1. MoSTe [P-3m1], biaxially strained by +0.8% in the (0001) plane: PBE+D3(BJ) mean atomic volume 21 A^3/atom
2. Si7Ge3Sn4 [Imm2], [010] axis strained uniaxially by +0.5%: DFT (r2SCAN) mean atomic volume 25 A^3/atom
3. CsPbBrCl2 perovskite [P4/mmm]: DFT-PBE mean atomic volume 39 A^3/atom
4. löllingite-type RuAs2, [010] axis strained uniaxially by -0.75%: PBE+SOC mean atomic volume 17 A^3/atom [expt.: unstrained RuAs2 (Pnnm): volume = 16.61 Å³/atom (diffraction)]
5. BaCuRuAs2 [I-4m2]: DFT (r2SCAN) mean atomic volume 21 A^3/atom
6. FeYAsS [P4/nmm]: DFT-PBE mean atomic volume 20 A^3/atom
7. Ag3Al4 [Amm2]: DFT-PBEsol mean atomic volume 17 A^3/atom
8. KO4Cl [F-43m]: rev-vdW-DF2 mean atomic volume 18 A^3/atom [expt.: volume = 17.37 Å³/atom (diffraction)]
9. ordered In0.6Ga0.4N [R3m]: DFT-PBE mean atomic volume 14 A^3/atom
10. MgGeN2 [P3m1], [0001] axis strained uniaxially by -0.8%: DFT-PBE mean atomic volume 12 A^3/atom
11. SrPbHf2O6 [Amm2]: MACE-MPA-0 (machine-learned potential) mean atomic volume 14 A^3/atom
12. CdTe: DFT-PBE mean atomic volume 36 A^3/atom [expt.: volume = 34.01 Å³/atom (diffraction)]
13. HfTiMoN3 [P3m1]: PW91 mean atomic volume 11 A^3/atom
14. θ-Al2Cu [I4/mcm], at 9 GPa: PBE+D3(BJ) mean atomic volume 13 A^3/atom [expt.: Al2Cu (I4/mcm) at ambient pressure: volume = 14.96 Å³/atom (diffraction)]
15. ThAu [Cmcm]: DFT (r2SCAN) mean atomic volume 26 A^3/atom
16. W3SnS4Se4 [Pmm2]: PBE+D3(BJ) mean atomic volume 20 A^3/atom